Simulation summary

Within r²SCAN+rVV10, orthorhombic germanium monosulfide (Pnma) (under biaxial strain of +3.6% in the (100) plane) is found to have a calculated minimum direct band gap of 1.942 eV. Experimentally, unstrained GeS (Pnma) has a smallest direct gap of 1.6 eV (single crystal, room-temperature absorption).

Ge2 Nb1 Sn1 (P-4m2) was studied in r²SCAN+SOC, where its DOS near EF (about ±0.2 eV) equals 0.752 states/eV per atom and its mean Fermi velocity ⟨vF⟩ equals 3.527 10⁵ m/s.

Within DFT-PBEsol, Al1 In1 O3 (Pm-3m) is found to have a DOS near EF (about ±0.2 eV) of 0.277 states/eV per atom.

Within rSCAN, Ni1 Pd1 (Pm-3m) is found to have a magnetic moment of 0.56 μ_B/atom.

Within DFT (LDA), zirconium tetrachloride (ZrCl4) (P2/c) ([010] axis strained uniaxially by -3%) (remark: doubtful) is found to have a harmonic average of the effective mass of holes over crystal directions of 1.655 m₀.

Ge1 O8 Si1 Sn2 (Cmm2) ((001)-plane biaxial strain: +2%, cell clamped out of plane) was studied in HSE06@PBE, where its calculated minimum direct band gap equals 2.607 eV.

Within DFT-r2SCAN, ordered Ta0.5Nb0.5N (P3m1) is found to have a V/N of 10.6 Å³/atom.

Ba1 O6 Sr1 Zr2 (Amm2) was studied in SevenNet-0 (machine-learned potential), where its V/N equals 15.1 Å³/atom.